[PBE] SnGeSe4, sheet: electron affinity = 5.44 eV
[HSE06@PBE] Au2S4W (P-42m, no. 111), 2D form, 3 layers: ionization energy = 5.49 eV
[PBEsol] Sc2BiO4Br (P4/mmm): volume = 18.0 Å³ per atom
[HSE06@PBE] corundum-type In2O3 (R-3c), (0001) surface, 12.1 Å film: ionization energy = 7.35 eV; vs expt.: In2O3 (Ia-3): ionisation energy 8.15 eV
[PBEsol] Al8Pd4Th (C2/m, no. 12), Ag-for-Pd substitution, 1 in 8: density of states within about 0.4 eV of the Fermi level = 0.331 states/eV per atom
[PET-OMat-S (machine-learned potential)] cubic perovskite Cl3CsHg: bulk modulus = 27 GPa
[PBEsol] In6N5P (P3m1), neutral N vacancy (site 3 of 5), 36-atom cell: mean outward shift of the defect site's first shell of neighbours = -0.129 Å, largest shift of a host atom = 0.686 Å
[r²SCAN] beta-tritin tetranitride, (0001) surface plane, 8.6 Å film: surface energy = 1.84 J/m²
[HSE06@PBE] zirconium orthogermanate, (001) slab, about 11 Å thick, with Se for the outermost O: ionization energy = 5.20 eV
[PBEsol] monoclinic gallium sesquioxide, (100) surface plane, 17.9 Å film: ionization energy = 7.07 eV
[PBE] CrVO4-type O4PV (remark: not the ground state): magnetic moment = 0.33 μB per atom
[SevenNet-0 (machine-learned potential)] GeMg2O6Ti (R3, no. 146): bulk modulus = 160 GPa
[PBE+D3(BJ)] Ag2BiLi4Sb (P4/nmm, no. 129), neutral Bi-on-Sb antisite defect, 32-atom cell: density of states within about 0.4 eV of the Fermi level = 0.168 states/eV per atom
[HSE06@PBE] Bi2Te3 (R-3m): theoretical smallest direct gap = 0.536 eV; vs expt.: smallest direct gap 0.18 eV
[PET-OMat-S (machine-learned potential)] lithium gallium ditelluride (R3m, no. 160) (remark: without LO-TO splitting): highest zone-center phonon = 374 cm⁻¹; vs expt.: LiGaTe2 (I-42d): highest zone-centre phonon 340 cm⁻¹ (Raman and infrared spectra)
[PBE] IrMoO5 (Amm2), (010) surface, 7.9 Å film: work function = 5.23 eV
[PET-MAD-S 1.6 (machine-learned potential)] indium mononitride (F-43m, no. 216): longitudinal speed of sound in a polycrystal = 5.521 km/s, transverse speed of sound in a polycrystal = 2.779 km/s, elastic Debye temperature = 371.4 K; vs expt.: InN (P63mc): Debye temperature 660 K (298 K)
[PBEsol] LiAlS2 (R3m), (11-20) surface, 7.5 Å film: ionization energy = 6.11 eV
[PET-MAD-S 1.6+D3(BJ) (machine-learned potential)] Mo2Se3Te (Pmc21, no. 26): formation energy = -0.63 eV per atom
[HSEsol] α-stannous sulfide, (110) surface plane, 7.6 Å film: ionization energy = 5.60 eV; vs expt.: SnS (Pnma): ionisation energy 4.71 eV (single crystal, 300 K, XPS)
[PBE] NaCl-type aluminium arsenide: lattice constant a = 5.304 Å, density = 4.537 g/cm³, mean distance to the nearest neighbour = 2.652 Å, shortest distance between two atoms = 2.652 Å; vs expt.: AlAs (F-43m): density 3.73 g/cm³ (300 K)
[MACE-MPA-0 (machine-learned potential)] MnSTe (Pca21, no. 29) (remark: without LO-TO splitting): highest zone-center phonon = 212 cm⁻¹
[LDA] AsBr3Cl2Mg4 (P31m, no. 157): theoretical widest gap near the Fermi level = 1.752 eV, theoretical gap between filled and empty levels = 1.752 eV
[PBEsol] Al2N5Sc2Y (C2/m, no. 12): mean distance from Sc to its 6 nearest neighbours = 2.222 Å, mean distance from Al to its 6 nearest neighbours = 2.146 Å
[HSE06@PBE] O4SiSn (Cmmm, no. 65), neutral Si-on-Sn antisite defect, under -1.5% of biaxial strain in the (010) plane ({110} on the underlying tetragonal axes), 24-atom cell: theoretical widest gap near the Fermi level = 4.343 eV, theoretical gap between filled and empty levels = 4.343 eV
[MACE-MPA-0 (machine-learned potential)] BaRu2P2 (I4/mmm), (101) surface, 7.6 Å film: surface energy = 1.28 J/m²
[r²SCAN] matlockite-type ClFSr (P4/nmm, no. 129), O-for-F substitution, 12.5% O: net spin moment of the cell = 0.999 μB, largest spin moment on one atom = 0.694 μB
[PBEsol] Ga6Se5Te, neutral vacancy on the Ga sublattice (next to 1 Ga, 2 Se and 1 Te) in a sheet, 36-atom cell: height between the outermost atoms = 5.184 Å, mean outward shift of the defect site's first shell of neighbours = -0.268 Å, largest shift of a host atom = 1.417 Å
[r²SCAN] rock-salt ScS (Fm-3m), (001) surface, 12.9 Å film (remark: doubtful: it includes the strain energy of another functional's geometry): surface energy = 0.53 J/m²
[LDA] 1T-hafnium(IV) selenide, 2D form, 5 layers: ionization energy = 5.52 eV
[PBEsol] Se4VZr (Pc, no. 7), (010) surface plane, 12.6 Å film: mean distance to the nearest neighbour = 2.510 Å, distance between the film's outermost nuclei = 12.10 Å, shortest distance between two atoms = 2.354 Å
[PBE] Au2BrCl (I41md, no. 109): volume = 30.2 Å³ per atom